* Ag3AuSe2 (No. 155), -1% uniaxial strain along [11-20]: HSE06 calculated Eg (direct) 1.168 eV, strain-induced change in total energy 0.186 meV per atom, stress along the uniaxial loading direction (positive for tension) -0.264 GPa; vs experimental value: unstrained Ag3AuSe2 (I4132): band gap = 0.9 eV (powder, diffuse reflectance)
* CdZnTe2 (R3m), +6.75% shear strain between [1-100] and [0001]: DD-r²SCANH calculated Eg (direct) 1.677 eV
* Ba5OSe4 (No. 71): r²SCAN+D3(BJ) calculated Eg (direct) 2.424 eV
* ordered Ba0.5Ca0.5Ga2O4 (No. 44), at 20 GPa: HISS calculated Eg (direct) 6.288 eV